Computed values

We ran HSE06+D3(BJ) on monoclinic NbOBrI₂ [C2, No. 5] and found that its calculated largest spacing between adjacent energy levels near the Fermi level is 1.837 eV and its calculated energy gap between occupied and unoccupied states is 1.837 eV.

We ran HSE06 on the point defect V_Se⁰ in tetragonal AgPbSeF [P4/nmm, No. 129] (cell size N_atoms = 32) and found that its calculated largest spacing between adjacent energy levels near the Fermi level is 1.158 eV and its calculated energy gap between occupied and unoccupied states is 1.158 eV.

In experiments on undoped ScCuO2 (3-layer polytype, R-3m), the optical gap is 3.88 eV (powder, UV-vis absorption spectra). When the point defect Mo_Sc in rhombohedral ScCuO₂ (substitution level 1/7) is calculated with mBJ, the calculated largest spacing between adjacent energy levels near the Fermi level is 1.983 eV and the calculated energy gap between occupied and unoccupied states is 1.983 eV.

We ran ωB97X on orthorhombic KIO₂F₂ [Pca2₁, No. 29] and found that its calculated largest spacing between adjacent energy levels near the Fermi level is 10.74 eV and its calculated energy gap between occupied and unoccupied states is 10.74 eV.

We ran LDA on the point defect Oᵢ⁰ in trigonal SnGeSiO₆ [P312, No. 149] (cell size N_atoms = 27) and found that its calculated largest spacing between adjacent energy levels near the Fermi level is 1.517 eV and its calculated energy gap between occupied and unoccupied states is 1.517 eV.

When the point defect V_Se⁰ (site 1 of 3) in triclinic Sb₂SSeTe [P1, No. 1] (cell size N_atoms = 30) is calculated with HSEsol, the calculated largest spacing between adjacent energy levels near the Fermi level is 0.885 eV and the calculated energy gap between occupied and unoccupied states is 0.885 eV.

As measured, GaP (P63mc) has a band gap of 2.19 eV (nanostructure, film, 10 K, photoluminescence excitation). When Bi substituting for Ga in wurtzite GaP [P63mc] (12.5% Bi) is calculated with HSE06, the calculated largest spacing between adjacent energy levels near the Fermi level is 0.649 eV and the calculated energy gap between occupied and unoccupied states is 0.649 eV.

We ran HSE06 on the point defect Sb_S (site 3 of 5) in monoclinic Pb₃Zn₂S₅ [Cm, No. 8] (substitution level 1/15) and found that its calculated largest spacing between adjacent energy levels near the Fermi level is 0.953 eV, its calculated energy gap between occupied and unoccupied states is 0.000 eV and its maximum atom-resolved spin moment is 0.266 μB.